When BaLaBiNiO6 (No. 82) is calculated with r²SCAN+U, the density is 7.72 g/cc and the formation energy ΔEcp relative to the most competing phases is 38 meV/atom.
We ran HSE06 on RbCdIn2P3 (Ama2) and found that its calculated minimum direct band gap is 0.79 eV.
We ran PBE on AgCuS (No. 63) and found that its ΔHf is -0.11 eV atom⁻¹.
We ran r²SCAN+U on 6H-BaFeO3 (No. 194) and found that its maximum local moment m_max is 3.80 Bohr magnetons, its spontaneous magnetization is 0.00 T, its spin polarization ratio at the Fermi energy (absolute value) is 0.0 % and its energy of the lowest non-ferromagnetic order relative to the ferromagnetic state is -7 meV per magnetic atom. In the lab, BaFeO3 (cubic perovskite, Pm-3m) shows a saturation moment per atom of 0.7 μB (powder, in a saturating field, magnetisation).